1. ordered In0.5Al0.5N in I-42d, (110) face, 8.4 Å thick: PBE0@PBE valence band maximum below the vacuum level 6.43 eV
2. ordered In0.5Ga0.5N in Cm: HSE06@PBE calculated bandgap energy 1.52 eV [lab value: In0.5Ga0.5N (alloy, wurtzite, P63mc): band gap = 1.75 eV (film, 295 K, optical absorption)]
3. CdZnP2S6 in C2, neutral S interstitial, 30-atom cell: PBE+D3(BJ) largest displacement of a host atom 0.965 Å
4. bcc Ta: PBE electronic DOS in a window of about ±0.4 eV centered on the Fermi energy 1.261 states/eV per atom
5. NbW2Mo3C6 in P3m1: PET-MAD-S 1.6 (machine-learned potential) ΔH_f -0.25 eV per atom
6. Ba2CaMoO6 in I4/m, neutral vacancy on the Mo sublattice, 40-atom supercell: r2SCAN calculated widest band gap in the vicinity of the Fermi level 1.115 eV, calculated energy gap between occupied and unoccupied states 0.110 eV
7. delafossite InCuO2 in R-3m, (10-10) surface, 4.8 Å film: PBE vacuum work function 5.53 eV
8. InGaS3 in R32: PBEsol Θ_D (elastic) 300.0 K
9. ordered InP0.5Sb0.5 in P3m1, (11-20) face, 6.6 Å thick: PBE valence band maximum below the vacuum level 5.00 eV
10. CuGaS2 in P3m1, neutral vacancy on the Cu sublattice, biaxial ε_∥ = -4.5% on (0001), 36 atoms/cell: PBE (remark: doubtful: the average over energy may be far from the value at the Fermi level itself, and can even change the other way) electronic DOS in a window of about ±0.4 eV centered on the Fermi energy 0.143 states/eV per atom
11. NbWMo2Te8 in P-6m2: LDA (remark: doubtful: it includes the strain energy of another functional's geometry) mixing energy relative to WMoTe4 and NbMoTe4 in the P-6m2 structure 2.519 meV atom⁻¹
12. Hf2TiC2O in I4/mmm, (110) surface, 6.8 Å film: MACE-MPA-0 (machine-learned potential) γ_surf 1.76 J m⁻²
13. Li2AlBS4 in I-4: PBEsol conduction-band effective mass 0.44 m_0
14. KBBF (KBe2BO3F2), Ge incorporated on the B sublattice, 1/4 substitution: RPBE calculated widest band gap in the vicinity of the Fermi level 3.652 eV, calculated energy gap between occupied and unoccupied states 1.191 eV [lab value: undoped KBe2BO3F2 (R32): optical gap = 8.43 eV (UV absorption edge)]
15. 4H-ZnS in P6_3mc, (10-10) face, 6.7 Å thick: r2SCAN (remark: doubtful: it includes the strain energy of another functional's geometry) γ_surf 0.57 J m⁻²
16. inverse spinel Cd2SnO4 in Imma, neutral Cd self-interstitial, 28-atom supercell: revPBE (remark: doubtful) total spin magnetic moment of the cell 0.000 Bohr magnetons
17. Zr2W2C3 in R3m, P incorporated on the C sublattice (site 2 of 3), 1/12 substitution: PET-MAD-S 1.6 (machine-learned potential) substitution energy 0.81 eV
18. SnPbSeTe in P4/nmm, (100) face, 8.8 Å thick: PBE (remark: doubtful: it includes the strain energy of another functional's geometry) γ_surf 0.20 J m⁻²
19. TiS2 in P-3m1, neutral H interstitial, 27-atom cell: PBE+D3(BJ) largest displacement of a host atom 0.114 Å
20. ZrSn2Se6 in C2/m, sheet, 2 layers: LDA electron affinity 5.83 eV
21. Si2GeN4 in P21/m, O substituting for N (site 4 of 4), 1 in 16: LDA substitution energy -0.37 eV
22. ordered TiPtGe0.5Si0.5 in R3m, (11-20) face, 8.3 Å thick: PBEsol electron affinity 4.19 eV
23. dhcp Pd, neutral single vacancy (site 2 of 2), 36-atom supercell: PBEsol electronic DOS in a window of about ±0.4 eV centered on the Fermi energy 1.763 states/eV per atom
24. alpha-MgH2 in P42/mnm, (100) surface, 9.0 Å film: HSE06@PBE electron affinity 2.29 eV
25. Y3Ru in Pnma, (010) face, 9.1 Å thick: HSE06 calculated bandgap energy 0.00 eV
26. TiSe in Pnma, (100) surface, 12.8 Å film: PBEsol electronic DOS in a window of about ±0.2 eV centered on the Fermi energy 0.962 states/eV per atom
27. B20 NiSi, (001) face, 6.7 Å thick: PBE vacuum work function 4.69 eV [lab value: NiSi (Pnma): work function = 4.82 eV]
28. PdNiGe2 in Pmc2_1, (010) face, 6.0 Å thick: optB88-vdW (remark: doubtful: it includes the strain energy of another functional's geometry) γ_surf 1.55 J m⁻²
29. IrMoO5 in Amm2, (010) face, 9.9 Å thick: r2SCAN calculated bandgap energy 0.00 eV
30. TiMoN in I4_1md, (110) face, 4.4 Å thick: optB88-vdW electronic DOS in a window of about ±0.2 eV centered on the Fermi energy 0.963 states/eV per atom
31. ordered AlSe0.5S0.5 in Pmn2_1, (100) face, 5.6 Å thick: PBE0@PBE calculated minimum direct band gap 2.485 eV
32. delta3-MoN, Ru incorporated on the Mo sublattice (site 2 of 2), 1/16 substitution: PBE electronic DOS in a window of about ±0.4 eV centered on the Fermi energy 0.404 states/eV per atom